tetragonal rutile SnO2, +3.6% shear strain between [001] and [110]
functional: r²SCAN+D3(BJ)
energy relative to the unstrained structure: 4.892 meV/atom
shearing stress (τ): 3.628 GPa

monoclinic Ga2Ba2O5 (C2/m)
functional: PBEsol
m_e*: 0.34 m_e

orthorhombic ZnHgCd2Se3S (Pmm2)
functional: HSE06
remark: without LO-TO splitting
highest phonon wavenumber at q = 0 (without LO–TO splitting): 264 1/cm

TaNi (P4/mmm), on the lattice of TaPt
functional: r2SCAN
magnetization M: 0.15 μ_B/atom

Cs2SCl4Br2 (I4/mmm)
functional: PET-OMat-S+D3(BJ) (machine-learned potential)
compression modulus: 14 GPa

rhombohedral Mo3CrZrHf (R3m)
functional: r2SCAN
cell volume per atom: 17.3 Å³/atom

rhombohedral Zn3Mg2S5 (R3m), +1.12% shear strain between [1-100] and [11-20]
functional: HSE06
mean nearest-neighbour distance: 2.372 Å
shortest Mg–X distance (X in the first shell): 2.411 Å
maximum first-shell bond length around magnesium: 2.455 Å

Ac4SeS3Br4 (I-42m)
functional: PBEsol
cell volume per atom: 31.3 Å³/atom

hexagonal AlHf4SiC2 (P-6m2)
functional: r2SCAN
E_f: -0.83 eV/atom

rhombohedral Hg6MgTe7 (R3m)
functional: TPSS
calculated energy band gap: 0.00 eV

cubic AuSr2As (Fm-3m), on the lattice of Ba2AuAs
functional: RS-DDH
calculated minimum direct energy gap: 0.783 eV

tetragonal AuRbSe2 (P4/mbm)
functional: WC
E_f: -0.55 eV/atom

hexagonal In3Au3Pd2 (P-62m)
functional: PBEsol
lowest optical phonon frequency at Γ (imaginary shown as negative): 35.95 1/cm

triclinic HgMgSi2As3P (P1)
functional: PBEsol
cell volume per atom: 22.8 Å³/atom

tetragonal SnCd2SiAs4 (I-4)
functional: r2SCAN
remark: without LO-TO splitting
highest phonon wavenumber at q = 0 (without LO–TO splitting): 371 1/cm

trigonal In2CuAgNi2 (P3m1)
functional: AM05
remark: doubtful: it includes the strain energy of another functional's geometry
E_f: 0.00 eV/atom

CsMgAgS2 (Cmme), +3% biaxial strain in the (010) plane
functional: PET-OMAD-S+D3(BJ) (machine-learned potential)
energy relative to the unstrained structure: 7.205 meV/atom
mean in-plane stress σ_∥ (positive = tensile): 1.492 GPa

rhombohedral TaKF6 (R-3m)
functional: PBEsol
low-frequency dielectric constant: 10.0

rhombohedral AgCu3ScMg (R3m)
functional: HSE06
remark: without LO-TO splitting
highest phonon wavenumber at q = 0 (without LO–TO splitting): 273 1/cm

orthorhombic AgLi5H4At2 (C222)
functional: optB88-vdW
E_f: -0.52 eV/atom

rhombohedral Ti2S3 (R-3m)
functional: LDA
cell volume per atom: 16.3 Å³/atom

orthorhombic V2BiTaO10 (Amm2), on the lattice of TaNbV2O10
functional: PBEsol+U
remark: without LO-TO splitting
highest phonon wavenumber at q = 0 (without LO–TO splitting): 974 1/cm

trigonal Rh2MgYGe2 (P-3m1)
functional: r2SCAN
E_f: -0.84 eV/atom

monoclinic AlGaSSe2 (Cc)
functional: PBEsol
E_f: -0.74 eV/atom

orthorhombic Ir2RuVO8 (Immm)
functional: r2SCAN
E_f: -1.42 eV/atom

orthorhombic CdP2, -1% uniaxial strain along [010]
functional: r2SCAN
remark: without LO-TO splitting
highest phonon wavenumber at q = 0 (without LO–TO splitting): 465 1/cm
expt.: unstrained CdP2 (P43212): highest zone-centre phonon = 465.7 cm⁻¹ (single crystal, infrared reflectance)

tetragonal AlGaBeSe4 (I-4)
functional: r²SCAN+D3(BJ)
lowest optical phonon frequency at Γ (imaginary shown as negative): 97.83 1/cm
direction-averaged optical dielectric constant: 6.132
mean long-wavelength refractive index: 2.476

cubic AuMoZr2 (Fm-3m), +1% biaxial strain in the (001) plane
functional: r2SCAN
cell volume per atom: 19.2 Å³/atom

FeB-type HfSi (Pnma), at 7.5 GPa
functional: r2SCAN
lowest optical phonon frequency at Γ (imaginary shown as negative): 121.0 1/cm

MgRu2Al3 (P4/mmm)
functional: HSEsol
density of states within about 0.2 eV of the Fermi energy: 0.190 states/eV per atom

orthorhombic Ga2AlZn3Y3La3 (Imm2)
functional: AM05
calculated energy band gap: 0.00 eV

orthorhombic SnNb2Zr2Ge (Cmcm)
functional: r2SCAN
cell volume per atom: 20.0 Å³/atom